Calculated properties

* BiO3Y [R3c, rhombohedral]: HSE calculated VBM–CBM gap 4.30 eV; vs expt.: BiO3Y (defective fluorite-type cubic, Fm-3m): smallest direct gap = 3.6 eV (film, spectroscopic ellipsometry and optical transmission)
* Al2O3 (aluminum(III) oxide) [Cmc2_1, orthorhombic]: HSE calculated VBM–CBM gap 6.05 eV; vs expt.: Al2O3 (hR10, R-3c): band gap = 8.7 eV (ceramic, >99% purity)
* Bi3Sm [Pm-3m, cubic]: r²SCAN+rVV10 (remark: 4f levels left out) calculated VBM–CBM gap 0.00 eV
* TlGa8Al3O17 [R3m], no spin: r²SCAN calculated VBM–CBM gap 3.37 eV